Calculated properties

formula	symmetry	case	method	remark	result	experiment
C15 Co2Zr	Fd-3m	-	vdW-DF-cx	-	Zr spin moment 0.00 μ_B; Co spin moment 0.00 μ_B	-
cubic barium zirconate	-	-	PET-MAD, harmonic, on a structure that the potential relaxed and DFT didn't	without LO-TO splitting	top zone-centre optical mode 485 1/cm	highest zone-centre phonon 516 cm⁻¹ (cubic perovskite, single crystal, infrared reflectivity with Kramers-Kronig analysis)
alpha-copper(I) thiocyanate	-	-	optB86b-vdW	-	V/N 16.1 A^3/atom	volume 16.53 Å³/atom (diffraction)
Nb3Se5Cl7	P2_1/m	-	RPBE	it relaxed far from the starting structure	formation energy from the elements -0.99 eV atom⁻¹	-
Cu3Ba2O4Cl2	I4/mmm	-	RPBE	-	longitudinal sound speed c_l 4.06 km/s; transverse sound velocity 2.16 km/s; Debye temperature T_D 244 K	-
calcium titanium silicate (CaTiSiO5)	C2/c	-	revTPSS	-	isotropic shear modulus 69.6 GPa; effective isotropic Young modulus Y 176 GPa; effective isotropic Poisson ratio 0.267; elastic constant C11 196 GPa; elastic constant C12 74.6 GPa; elastic constant C13 58.9 GPa	-
B2 thallium bromide	-	-	HSE06+D3	-	highest Γ-point phonon frequency including LO-TO splitting 115 1/cm; LO phonon frequency at Γ 115 1/cm	zone-centre LO phonon 101 cm⁻¹ (infrared reflectivity oscillator fit)
fluorite calcium fluoride	-	-	BLYP	-	lattice parameter a 5.550 Å	a = 5.46 Å (host lattice for dilute Eu2+ doping)
CsCl-type CoHf	-	-	r2SCAN meta-GGA	-	lattice parameter a 3.168 Å	a = 3.164 Å (CsCl type)
CdI2-type vanadium(II) chloride	P-3m1	-	vdW-DF3-opt2	-	lattice parameter a 3.462 Å; unit cell dimension c 5.824 Å	a = 3.6 Å
YAG garnet	-	-	DFT (PBEsol)	-	lattice parameter a 11.992 Å	a = 12.002 Å (garnet)
ErFeO3	Pnma	-	PBE0	-	lattice parameter a 5.559 Å; lattice parameter b 7.576 Å; unit cell dimension c 5.228 Å	a = 5.593, b = 7.602, c = 5.269 Å (295 K, powder XRD, on the paper's own axes)
CrBr3	R-3	-	PBE+U	-	net spin moment 0.75 μB per atom	saturation moment per atom 0.769 μB (rhombohedral layered, single crystal, 2 K, SQUID magnetometry)
LiMgPO4	Pnma	-	revPBE	of the electrons alone, at long wavelengths	refractive index n 1.63; refractive index anisotropy (Δn) 0.0190	-
rock-salt niobium carbide	Fm-3m	-	BEEF-vdW	-	formation energy from the elements -0.52 eV atom⁻¹	formation enthalpy -33.4 kcal/mol (298 K)
ZnTm2BaO5	Pnma	-	PBE0	-	V/N 13.3 A^3/atom	volume 13.57 Å³/atom (diffraction)
L21 AlNbNi2	-	-	HSEsol	-	net spin moment 0.00 μB per atom	-
palmierite-type barium orthovanadate	-	-	r2SCAN+D3	-	lattice parameter a 5.761 Å; unit cell dimension c 21.290 Å	a = 5.785, c = 21.317 Å (powder X-ray diffraction)
C54 titanium disilicide	-	-	vdW-DF2	-	bulk modulus K 109 GPa	bulk modulus 148.9 GPa (single crystal, Hill average of Nakamura's measured elastic constants)
HgYCsSe3	Cmcm	-	B3LYP	-	formation energy from the elements -1.41 eV atom⁻¹	-
rock-salt lanthanum monosulfide	Fm-3m	-	AM05	-	elastic constant C33 213 GPa; elastic constant C44 22.7 GPa; elastic constant C66 22.7 GPa	-
zinc-blende aluminum phosphide	-	-	revTPSS	-	formation energy from the elements -0.59 eV atom⁻¹	formation enthalpy -166.6 kJ/mol (sphalerite)
Cr3B4	Immm	-	r2SCANh	-	formation energy from the elements -0.28 eV atom⁻¹	formation enthalpy -281.2 kJ/mol (orthorhombic, 298 K)
VRu2Ge	Fm-3m	-	DFT-LDA	-	lattice parameter a 5.909 Å	-
rock-salt LaSe	Fm-3m	-	HSEsol	-	lattice parameter a 6.023 Å	a = 6.063 Å (X-ray diffraction)
dicobalt boride (Co2B)	I4/mcm	-	r2SCAN+rVV10	-	V/N 8.5 A^3/atom	volume 8.85 Å³/atom (diffraction)
Ga2EuSe4	Fddd	-	HSEsol	-	net spin moment 0.00 μB per atom	-
Ti5Ge3	P6_3/mcm	-	B3LYP	-	V/N 16.3 A^3/atom	volume 16.06 Å³/atom (diffraction)
SnGeS3	P2_1/c	on the r2SCAN+rVV10 structure	LC-ωPBE	-	theoretical smallest valence-to-conduction band separation at the same k-point 6.75 eV	band gap 2.23 eV
B31 nickel monosilicide	-	-	optB88-vdW	-	bulk modulus K 159 GPa	bulk modulus 165 GPa (powder, 300 K, synchrotron X-ray diffraction in a diamond anvil cell)
beta-GaNi	-	-	BLYP	-	lattice parameter a 2.976 Å	a = 2.879 Å (β, CsCl type)
BaLiB9O15	R-3c	-	vdW-DF3-opt2	-	lattice parameter a 10.986 Å; unit cell dimension c 17.117 Å	a = 10.964, c = 17.033 Å (293 K, diffraction)